Q: What does HSE03 give for a neutral oxygen vacancy defect (next to 2 Nb) in TaNbO5 (Pm, No. 6) (supercell of 28 atoms) (remark: doubtful: the moment doesn't fit the electron count, so bands are partly filled on this k-mesh)?
A: The calculated widest gap near the Fermi level is 2.623 eV, the calculated gap between filled and empty levels is 0.000 eV, the net spin moment of the cell is 0.750 μB and the largest spin moment on one atom is 0.436 μB.

Q: What does PBEsol give for ordered Ge0.75Si0.25 (I-42d, No. 122)?
A: The calculated widest gap near the Fermi level is 0.422 eV and the calculated gap between filled and empty levels is 0.422 eV.

Task: estimate the r2SCAN result for ordered Mg0.2Zn0.8Se0.8Te0.2 (Cm, No. 8).
Answer: calculated widest gap near the Fermi level 1.779 eV and calculated gap between filled and empty levels 1.779 eV

Q: What does HSE12 give for neutral silicon on the indium site in a sheet of InSiS3 (supercell of 30 atoms)?
A: The calculated widest gap near the Fermi level is 1.606 eV, the calculated gap between filled and empty levels is 0.847 eV, the net spin moment of the cell is 0.969 μB and the largest spin moment on one atom is 0.274 μB.

Task: estimate the LDA result for sulfur-site phosphorus (site 4 of 5) in ordered ZrSnS2.5Se1.5 (P3m1, No. 156) (1 of 20 replaced).
Answer: calculated widest gap near the Fermi level 0.265 eV and calculated gap between filled and empty levels 0.000 eV

As measured, MgO2 (Pa-3) has an optical gap of 4.41 eV (nanostructure, UV-Vis absorption).
Q: What does DD-r²SCANH give for magnesium-site molybdenum in cubic magnesium peroxide (1 of 16 replaced) (remark: doubtful)?
A: The calculated widest gap near the Fermi level is 4.207 eV.

Task: estimate the HSE06 result for Cd2HgZn3S6 (P3m1, No. 156).
Answer: calculated widest gap near the Fermi level 1.886 eV and calculated gap between filled and empty levels 1.886 eV

As measured, undoped CaSnO3 (R-3) has a band gap of 4.4 eV (powder, optical absorption).
Task: estimate the r²SCAN50 result for calcium-site silver in calcium stannate (R-3, No. 148) (1 of 8 replaced) (remark: doubtful).
Answer: calculated widest gap near the Fermi level 4.640 eV

Experiment gives undoped Al2O3 (phase not stated) a band gap of 8.8 eV (approximate).
Q: What does HISS give for As substituting for Al in Al2O3 (Pbcn) (1 in 16)?
A: The calculated widest gap near the Fermi level is 6.443 eV and the calculated gap between filled and empty levels is 6.443 eV.

Task: estimate the PBEsol0 result for a neutral tellurium vacancy defect (site 3 of 4) in CuGa5Te8 (C2, No. 5) (supercell of 42 atoms).
Answer: calculated widest gap near the Fermi level 1.541 eV and calculated gap between filled and empty levels 1.541 eV

Q: What does HISS give for sulfur-site nitrogen (site 5 of 6) in HfZrPtS6 (P3m1, No. 156) (1 of 24 replaced)?
A: The calculated widest gap near the Fermi level is 1.675 eV, the calculated gap between filled and empty levels is 1.675 eV, the net spin moment of the cell is 1 μB and the largest spin moment on one atom is 0.830 μB.

Task: estimate the r2SCAN result for HgZn2SSe2 (Cm).
Answer: calculated widest gap near the Fermi level 0.891 eV and calculated gap between filled and empty levels 0.891 eV

Q: What does PBEsol+D3(BJ) give for selenium-site phosphorus (site 5 of 6) in ordered SnS0.5Se1.5 (P1, No. 1) (1 of 12 replaced)?
A: The calculated widest gap near the Fermi level is 0.329 eV and the calculated gap between filled and empty levels is 0.000 eV.

Experimentally, CaMoO4 (I41/a) has a band gap of 4.76 eV (single crystal, optical absorption edge).
Q: What does HSE12s give for scheelite-type CaMoO4 (I41/a)?
A: The calculated widest gap near the Fermi level is 5.381 eV and the calculated gap between filled and empty levels is 5.381 eV.

Q: What does HSE06 give for antimony-site arsenic in Zn3SbI3 (Pm, No. 6) (1 of 4 replaced)?
A: The calculated widest gap near the Fermi level is 1.962 eV and the calculated gap between filled and empty levels is 1.962 eV.

Task: estimate the GW (G0W0 from r²SCAN) result for a neutral S vacancy (site 2 of 2) in Cd5S3Se2 (C2) (30-atom cell).
Answer: calculated widest gap near the Fermi level 2.409 eV and calculated gap between filled and empty levels 2.409 eV